| compound | space group | system | method | remark | result | expt. |
|---|---|---|---|---|---|---|
| w-BN | P63mc | +1.6% biaxial strain in the (11-20) plane | PET-OMat-S (machine-learned potential) | - | strain energy Es 8.979 meV/atom; mean in-plane stress (negative in compression) 14.61 GPa | - |
| HfSiC2 | P3m1 | +2% uniaxial strain along [1-100] | PET-OMat-S (machine-learned potential) | - | strain energy Es 2.831 meV/atom; uniaxial tensile stress (negative in compression) 3.494 GPa | - |
| hcp Cd | - | - | LDA (VWN) | - | in-plane ρλ product 12.34 10⁻¹⁶ Ω m²; (ρλ)_c 10.89 10⁻¹⁶ Ω m² | - |
| rutile SnO2 | P4_2/mnm, tetragonal | at 6 GPa | GGA-PBEsol | - | lattice constant a 4.717 Å; unit cell dimension c 3.204 Å; calculated density 7.021 g/cm³; mean distance to the closest neighbouring atom 2.041 Å; shortest O–X distance (X in the first shell) 2.041 Å; largest O–ligand distance in the first coordination shell 2.060 Å | SnO2 (P42/mnm) at ambient pressure: a = 4.74 Å, density 6.99 g/cm³ |
| Co2P | Fm-3m, cubic | on the lattice of Ir2P | GGA-PBEsol | doubtful | near-Fermi-level density of states (DOS, window half-width ≈ 0.2 eV) 0.798 states/eV per atom | - |
| TiNiGe | F-43m, cubic | on the lattice of TiNiSb | MS2 | - | largest single-site spin moment (m_max) 0.000 μB | - |
| SiC | P3m1, trigonal | +1% uniaxial strain along [1-100] | Tersoff (force field) | - | atomic volume 10.6 Å³ per atom | unstrained SiC (R3m): volume 10.35 Å³/atom (diffraction) |
| ordered GaP0.5Sb0.5 | I-42d, tetragonal | - | PET-OMAD-S (machine-learned potential) | - | elastic modulus C44 50.15 GPa; Voigt-Reuss-Hill Poisson ratio ν_VRH 0.255; empirically estimated Vickers hardness 5.607 GPa; aggregate compressional wave velocity VP 4.703 km s⁻¹; polycrystalline transverse sound velocity 2.699 km s⁻¹; Debye temperature derived from elastic moduli 310.3 K | - |
| GaB2N2P | P3m1, trigonal | - | DFT-LDA | - | atomic volume 9.5 Å³ per atom | - |
| brucite (MgH2O2) | - | at 1.5 GPa | r2SCAN+D4 | - | atomic volume 7.6 Å³ per atom | MgH2O2 (P-3m1) at ambient pressure: volume 8.15 Å³/atom (diffraction) |
| Ir3Rh | P-6m2, hexagonal | - | GGA-PBE | doubtful | avg. Fermi velocity vF 4.648 10⁵ m/s | - |
| rocksalt CdO | - | at 6 GPa | GGA-PBEsol | - | atomic volume 12.6 Å³ per atom | CdO (Fm-3m) at ambient pressure: volume 12.94 Å³/atom (diffraction) |